hexagonal WMoSe4 [P-6m2] (-1% biaxial strain in the (0001) plane) was studied in GFN1-xTB (tight binding) (remark: doubtful: it relaxed to a cell whose proportions differ from the given one's by over 8%), where its computed E_g equals 1.1 eV. Measurements on Mo0.5W0.5Se2 (monolayer, P63/mmc) find an optical gap of 1.57 eV (monolayer, 300 K, photoluminescence).
monoclinic Al3As2Sb [Cm] (+3% biaxial strain in the (001) plane, other dimensions held) was studied in HSE06@PBE, where its computed E_g equals 1.8 eV.
Pb2SSe [R-3m] was studied in PBE, where its computed E_g equals 0.5 eV. In experiments on PbS0.5Se0.5 (alloy, Fm-3m), the band gap is 0.33 eV (300 K).
B4P2AsSb [Pmm2] (+2% uniaxial strain along [001]) was studied in PBEsol, where its computed E_g equals 0.5 eV.